Calculated properties

Pt₂BeGa (Fm-3m, cubic) by SevenNet-0 (machine-learned potential) (remark: without LO-TO splitting) => highest-frequency Γ mode without LO–TO splitting 138 1/cm
gallium mononitride (P6₃/mmc, hexagonal) by LDA => mean atomic volume 15.0 Å^3/atom [experiment: GaN (P63mc): volume 11.52 Å³/atom (diffraction)]
BiAlAsSb (R3m, rhombohedral) by PBE => electronic DOS in a window of about ±0.2 eV centered on the Fermi energy 0.516 states/eV per atom, average electron speed at the Fermi level 8.065 10⁵ m/s
CuO (F-43m) by PBEsol => crystallographic density D_x 5.970 g/cm³, mean nearest-neighbor separation 1.930 Å, a 4.456 Å, average distance from the O site to its 4 nearest neighbors 1.930 Å [experiment: CuO (monoclinic, C2/c): density 6.4 g/cm³ (298 K)]
sodium chromium oxide (C2/m, monoclinic), on the lattice of CuCrO2 by PBEsol => mean nearest-neighbor separation 1.921 Å, average distance from the Na site to its 2 nearest neighbors 1.926 Å
nickelous oxide, atomically thin sheet, -2% biaxial strain in its plane by PBE (remark: without LO-TO splitting) => highest-frequency Γ mode without LO–TO splitting 541 1/cm
silicon(IV) oxide (P4₁2₁2, tetragonal), at 4 GPa by PET-OMat-S (machine-learned potential) => mean atomic volume 12.6 Å^3/atom [experiment: SiO2 (P41212) at ambient pressure: volume 14.11 Å³/atom (10 K, diffraction)]
gallium monoselenide (P-6m2, hexagonal) by HSE06 => computed minimum vertical band gap 1.672 eV [experiment: smallest direct gap 2.13 eV (ε, single crystal, 4.2 K, magneto-optical absorption)]
In₅AlN₆ (P3m1, trigonal) by LDA => computed bandgap 0.22 eV
HfZrTi₂Se₈ (Pmm2, orthorhombic) by MACE-MPA-0 (machine-learned potential) (remark: without LO-TO splitting) => highest-frequency Γ mode without LO–TO splitting 186 1/cm
CoPt₂Ni (Pmmm, orthorhombic), -3% biaxial strain in the (001) plane by LDA => computed bandgap 0.00 eV
CuInPCl (I212121) by MACE-MPA-0 (machine-learned potential) => mean atomic volume 25.0 Å^3/atom
bayerite (H₃AlO₃), -3% biaxial strain in the (100) plane by PBE+D3(BJ) => mean atomic volume 6.8 Å^3/atom
Cd₂ZnTe₃ (Imm2, orthorhombic) by PBEsol => computed minimum vertical band gap 0.760 eV
Hf5SnN6 (C2/m) by PBEsol => mean atomic volume 12.0 Å^3/atom
InGa₃O₆ (Cm, monoclinic) by GW (G₀W₀@PBE) => computed bandgap 3.57 eV [experiment: (In0.25Ga0.75)2O3 (alloy): band gap 4.55 eV (PLD film)]
Sb₄P₃I₃ (Pm, monoclinic), at 4 GPa by MACE-MPA-0 (machine-learned potential) => mean atomic volume 27.8 Å^3/atom
V3Mn3Sn2 (Pm), -2% uniaxial strain along [010] by PBEsol => magnetic moment 0.45 Bohr magnetons per atom
LiMg₁₄FeO₁₆ (P4/mmm, tetragonal) by SevenNet-l3i5 (machine-learned potential) => mean atomic volume 9.6 Å^3/atom
cubic dicalcium silicide by rSCAN => computed minimum vertical band gap 0.748 eV [experiment: Ca2Si (Pnma): band gap 0.9 eV (298 K)]
Zn₃MnO₄ (Pm-3m, cubic) by rigid-ion Morse (force field) => θ_D^el 596.4 K
CuAuSn6Bi2 (C2) by PBE (remark: doubtful: it includes the strain energy of another functional's geometry) => ΔH_f 0.05 eV per atom
FeCo₃PtNi₃ (P4mm, tetragonal), +1% uniaxial strain along [001] by PBE => electronic DOS in a window of about ±0.2 eV centered on the Fermi energy 1.046 states/eV per atom, spin polarization P close to the Fermi level -65.93 %, maximum local spin moment 2.788 μB, elastic strain energy 0.586 meV/atom, applied uniaxial stress (σ > 0 for tension) 1.696 GPa
In4BAl3N8 (Cm) by PET-MAD-S 1.6 (machine-learned potential) => mean atomic volume 12.3 Å^3/atom